Simulation summary

Formula	Space group	System	Theory	Remark	Result	lab value
BP	P63/mmc	+1% uniaxial strain along [1-100]	GFN1-xTB (tight binding)	-	energy relative to the unstrained structure 1.733 meV per atom; σ_uniaxial (tensile > 0) 3.526 GPa	-
Fe₂Ni₉Pt	Cmmm, no. 65	+0.8% strain applied along the [100] axis	EAM (force field)	-	mean atomic volume 11 Å³ per atom	-
ordered Ta₀.₂₅Nb₀.₇₅P	Cc, no. 9	Cc atomic arrangement with 38% mixed pairs	r²SCAN	doubtful: it includes the strain energy of another functional's geometry	E_f -1.1 eV/atom	-
Ge₂NOP	Cc, no. 9	-	PET-OMat-S (machine-learned potential)	-	mean atomic volume 17 Å³ per atom	-
Co₅Ge₂Ru₃Si₂	Pmm2, no. 25	-	PET-OMat-S (machine-learned potential)	-	lowest zone-center optical phonon frequency (negative if imaginary) -119.5 1/cm	-
rocksalt BrNa	Fm3̄m, no. 225	+2% strain applied along the [001] axis	PBEsol+D3(BJ)	-	mean atomic volume 25 Å³ per atom	unstrained BrNa (Fm-3m): volume = 26.64 Å³/atom (diffraction)
Pb3Zn3S2Se4	P4mm	-	r²SCAN	doubtful	density of states within about 0.4 eV of the Fermi energy 0.096 states/eV per atom	-
RuPtCu2Al8	C222	-	LDA	-	E_f -0.4 eV/atom	-
Co₆MoTa	P4/mmm, no. 123	-	EAM (force field)	-	modulus of rigidity (Hill average) 54.80 GPa; Young's modulus E in the Hill approximation 149.7 GPa; C11 216.4 GPa; C12 170.6 GPa; C13 175.5 GPa; C33 202.7 GPa	-
Y2Mn2O7	Fd-3m	-1.5% uniaxial strain along [001]	PBEsol	-	mean atomic volume 11 Å³ per atom	unstrained Y2Mn2O7 (Fd-3m): volume = 11.03 Å³/atom (diffraction)
HfPtS₄	P2/m, no. 10	-	LDA	-	CBM effective mass 0.43 mₑ	-
HfN₆Zr₅	C2/m, no. 12	-	MACE-MPA-0 (machine-learned potential)	-	bulk modulus 254 GPa	-
SSeZr	P3m1, no. 156	-	LDA	-	mean atomic volume 22 Å³ per atom	-
N₅Ta₃	Cmcm, no. 63	-	HSE06@PBE	-	calculated lowest direct bandgap 2.636 eV	-
I₂Sb	I4/mmm, no. 139	-	vdW-DF-cx	-	mean atomic volume 32 Å³ per atom	-
Ag₂F₆InK	Fm3̄m, no. 225	-	PET-MAD-S 1.6 (machine-learned potential)	-	lowest zone-center optical phonon frequency (negative if imaginary) -159.0 1/cm	-
AlB₂N₃	Amm2, no. 38	-	HSEsol	-	calculated VBM–CBM gap 3.8 eV	-
O₃Y₂	P4̄2₁c, no. 114	(110) plane strained biaxially by +2.4%	r²SCAN	-	calculated lowest direct bandgap 3.805 eV	unstrained O3Y2 (cubic, Ia-3): band gap = 5.6 eV
Co₆Ga₂GeMn₃	P3̄m1, no. 164	-4.5% strain applied along the [112̄0] axis	MACE-MPA-0 (machine-learned potential)	-	energy relative to the unstrained structure 16.36 meV per atom; σ_uniaxial (tensile > 0) -8.816 GPa	-
ordered Sn₀.₁Ge₀.₉	Imm2, no. 44	-	PBE+SOC	doubtful	density of states within about 0.2 eV of the Fermi energy 0.028 states/eV per atom	-
α-quartz-type CO₂	-	-	PBEsol	-	bulk modulus 196 GPa	CO2 (I, Pa-3): bulk modulus = 6.1 GPa
HfRuTi2O8	C2/m	-	MACE-MPA-0 (machine-learned potential)	-	mean atomic volume 11 Å³ per atom	-
InAlSe2Te	Cm	+1.5% uniaxial strain along [100]	PBE+D3(BJ)	-	longest center-to-vertex distance in the Te coordination polyhedron 3.326 Å; average Poisson strain -0.361 %	-
Cd₃PSb	Pmm2, no. 25	(001) plane strained biaxially by -0.5%	PET-OMat-S (machine-learned potential)	-	energy relative to the unstrained structure 0.270 meV per atom; average of the two in-plane principal stresses (tension taken as positive) -0.312 GPa	-
CdSeTe₅Zn₅	P3m1, no. 156	(112̄0) plane strained biaxially by +2.4%	PBEsol	-	energy relative to the unstrained structure 9.016 meV per atom; average of the two in-plane principal stresses (tension taken as positive) 2.131 GPa	-
ordered In₀.₅Ga₀.₅P₀.₅As₀.₅	R3m, no. 160	-	PBE	-	mean atomic volume 25 Å³ per atom	-
Ni3Cu3Sn2	Pmm2	at 4 GPa	SCAN	-	density of states within about 0.2 eV of the Fermi energy 0.504 states/eV per atom	-
cubic BaO₃Ti	Pm3̄m, no. 221	[001], [110] shear strain component = +1.12%	rigid-ion Morse (force field)	-	energy relative to the unstrained structure 0.655 meV per atom; τ 1.462 GPa	-
PtS₃SeSn	P3m1, no. 156	-	PBE+D3(BJ)	-	calculated lowest direct bandgap 1.244 eV	-
SSb₆Te₈	-	two-dimensional crystal, biaxially strained in plane by +0.8%	HSE03	-	calculated lowest direct bandgap 1.067 eV	-
HfPtSi	Pnma, no. 62	ε_biax = +3.6% in the (001) plane, all other strains zero	PBEsol	-	avg. NN distance rNN 2.586 Å; shortest Hf nearest-neighbour distance 2.769 Å; longest center-to-vertex distance in the Hf coordination polyhedron 3.541 Å	-
O₆Si₂Sn	C222, no. 21	-	RPBE	doubtful: it includes the strain energy of another functional's geometry	E_f -1.9 eV/atom	-